DFT results

FeCoNi (space group I4mm), (100) surface, 3.7 Å film by PBE -> N(E) within ~0.2 eV of E_F 1.174 states/eV per atom, spin polarization near the Fermi level -72.71 %, maximum spin magnetic moment on a single atom 2.869 μ_B
(11-20) GeC5 surface (space group P3m1, trigonal), 5.5 Å film by HSE03 (remark: doubtful: the gap is so narrow that the bands may be crossed or inverted) -> calculated energy gap 0.13 eV
(10-10) wurtzite ZnO surface, 5.6 Å film by PBE+D3(BJ) -> ionization potential 5.89 eV [measured: ionisation energy = 8 eV ((10-10) face)]
CsRb3Na2O6 (space group Pmm2, orthorhombic) by MACE-MPA-0 (machine-learned potential) -> atomic volume 22.0 Å3/atom
WO2 (space group R3m), sheet, 4 layers by HSE06@PBE -> ionization potential 6.51 eV
(100) tetragonal HfO2 surface, 5.3 Å film by PBE+rVV10L -> ionization potential 4.50 eV
(010) InAl4P3As2 surface (space group Cm, monoclinic), 4.0 Å film by PBE+D3(BJ) -> ionization potential 5.72 eV
Ga5AlSb6 (space group P2, monoclinic), V_Ga^× (site 2 of 3), 24-atom cell, from the pure elements by PBEsol -> E_form 2.05 eV
SnGeSb4Te8 (space group P2/m), sheet, 1 layer by rev-vdW-DF2 -> formation energy from the elements -0.10 eV atom⁻¹
(110) CoAgCu surface (space group I4mm, tetragonal), 9.2 Å film by LDA -> mean nearest-neighbor separation 2.436 angstrom, slab thickness between the outermost nuclei 7.740 angstrom, shortest interatomic distance d_min 2.315 angstrom
TaNb2CN2 (space group C2, monoclinic), under +2.4% of biaxial strain in the (100) plane (on the ordered crystal's own axes) by PBEsol -> N(E) within ~0.4 eV of E_F 0.406 states/eV per atom
HfZrTiN3 (space group P3m1, trigonal) by PBEsol -> a-axis lattice constant 3.136 angstrom, cell parameter along the c axis 7.639 angstrom
ScGaAl2SiO8 (space group Cm, monoclinic) by PBE -> reciprocal of the direction-averaged inverse hole effective mass 3.951 m_e
ZrSi2 (space group Fddd), (110) surface, 8.8 Å film by PBEsol -> calculated energy gap 0.00 eV [measured: bulk ZrSi2 (phase not stated): band gap = 0 eV (metallic, no gap)]
LaYNb2O8 (space group P2, monoclinic) by SevenNet-l3i5 (machine-learned potential) -> Hill shear modulus 54.06 GPa, E_VRH 142.9 GPa, ω_max(Γ) of the simulation cell 762.3 cm-1, Poisson's ratio (Hill) 0.322, polycrystalline P-wave velocity 6.063 km s⁻¹, speed of sound (shear waves, polycrystal) 3.108 km s⁻¹
(100) CaPd2As2 surface (space group I4/mmm, tetragonal), 4.3 Å film by r²SCAN -> WF 4.18 eV